Simulation summary

At the SCAN level, KTlBa2Br6 (R3, no. 146) shows an electron band mass of 1.18 m_e.
At the DFT (r2SCAN) level, CuAuAl2Se4 (I-4, no. 82) shows an atomic volume of 22.8 Å3/atom.
According to hybrid DFT (HSE06), TaCoAl5 (P4/mmm, no. 123) has a theoretical VBM–CBM gap of 0.00 eV.
According to PET-OMat-S (machine-learned potential), HfRh6Sn (P4/mmm, no. 123) has a bulk elastic modulus of 199 GPa.
At the optPBE-vdW level, BeHg4Te5 (I-4, no. 82) (+0.8% equibiaxial strain in (001)) shows an atomic volume of 34.1 Å3/atom.
At the PET-OMat-S (machine-learned potential) level, Zr2TaTe6 (C2/m) (remark: doubtful: it includes the strain energy of another functional's geometry) shows a formation energy of -0.70 eV atom⁻¹.
According to DFT (PBEsol), CsTlRuF6 (F-43m) has a formation energy of -2.06 eV atom⁻¹.
According to r²SCAN-L, Pt6AgAu (P4/mmm, no. 123) (+1.5% equibiaxial strain in (001)) (remark: doubtful) has a strain energy Es of 3.700 meV/atom.
According to MACE-MPA-0 (machine-learned potential), Mn2Pd4InPb (R-3m, no. 166) (remark: without LO-TO splitting) has a top zone-centre optical mode of 160 cm-1.
According to r²SCAN+D3(BJ), C2H10BN (P2_1/c, no. 14) (at p = 1.5 GPa) has an electron band mass of 1.91 m_e.
According to PET-OMat-S (machine-learned potential), Ru5Ge (Cmmm, no. 65) (remark: without LO-TO splitting) has a top zone-centre optical mode of 238 cm-1.
At the hybrid DFT (HSE06) level, ψ-Au3In2 (+1.6% equibiaxial strain in (10-10)) shows a D(E) averaged from about 0.2 eV below to about 0.2 eV above EF of 0.230 states/eV per atom, a strain energy Es of 0.119 meV/atom and a mean in-plane normal stress in the tension-positive convention of 0.254 GPa.
According to DFT (LDA), Rh2Ni3 (Immm, no. 71) (remark: doubtful) has a total magnetic moment per atom of 0.01 Bohr magnetons per atom.
According to MACE-MPA-0 (machine-learned potential), RuCo3Ni4Ge4 (P3m1, no. 156) has a lowest zone-centre optic mode frequency (negative when imaginary) of 50.65 cm-1.
At the MACE-MPA-0 (machine-learned potential) level, Ge5SnS5Se (P3m1) shows a Hill-averaged shear modulus GH of 16.50 GPa, a Young's modulus (Voigt–Reuss–Hill average) of 43.09 GPa, a single-crystal elastic constant C11 of 80.97 GPa, a single-crystal elastic constant C12 of 28.82 GPa, a single-crystal elastic constant C13 of 30.04 GPa and a single-crystal elastic constant C33 of 32.73 GPa.
At the DFT (r2SCAN) level, Mo2RhAl (P4/mmm, no. 123) (constrained to the Mo2RhCo lattice) shows a bulk elastic modulus of 323 GPa.
At the HSE06+D3 level, BClBrI (P21/m) shows a unit-cell edge length a of 6.727 angstrom, a b lattice parameter of 7.354 angstrom, a lattice parameter c of 6.760 angstrom, a calculated density of 2.859 g/cm3, an average nearest-neighbor distance of 1.867 angstrom and a β (conventional cell) of 118.5 °.
At the DFT (r2SCAN) level, tetragonal zircon BiVO4 (+1.2% equibiaxial strain in (001)) shows a unit-cell edge length a of 7.397 angstrom, a lattice parameter c of 6.407 angstrom, a calculated density of 6.137 g/cm3, an average nearest-neighbor distance of 1.837 angstrom, a distance from bismuth to the closest atom in its first coordination shell of 2.421 angstrom and a longest center-to-vertex distance in the Bi coordination polyhedron of 2.499 angstrom. Experimentally, unstrained BiVO4 (I41/amd) has a = 7.307, c = 6.466 Å. Experimentally, unstrained BiVO4 (dreyerite, I41/amd) has a density of 6.25 g/cm³ (X-ray).
At the MS-B86bl level, Au2InBi2 (P6_3/mmc, no. 194) (at p = 8 GPa) shows an atomic volume of 23.8 Å3/atom.
At the hybrid DFT (HSE06) level, URh2Si2 (Fmmm, no. 69) (+2.25% equibiaxial strain in (110)) shows a total magnetic moment per atom of 0.00 Bohr magnetons per atom.
At the DFT (PBEsol) level, ordered SrTe0.75S0.25 (Pm-3m, no. 221) (-1% uniaxial strain parallel to [001]) shows a lowest zone-centre optic mode frequency (negative when imaginary) of 24.10 cm-1, an orientationally averaged electronic relative permittivity εr,∞ of 5.969 and a long-wavelength refractive index n∞ averaged over polarisation directions of 2.443.
According to BLYP, Nb2O5 (Pnma, no. 62) has a theoretical direct gap Eg,dir of 3.047 eV. Experiment gives Nb2O5 (orthorhombic, Pbam) a band gap of 3.5 eV.
According to DFT (r2SCAN), IrNi6Cu5 (Immm, no. 71) (remark: doubtful) has a formation energy of 0.07 eV atom⁻¹.
According to DFT (LDA), AgSe (I4/m, no. 87) (+2.4% uniaxial strain parallel to [001]) has a D(E) averaged from about 0.2 eV below to about 0.2 eV above EF of 0.356 states/eV per atom.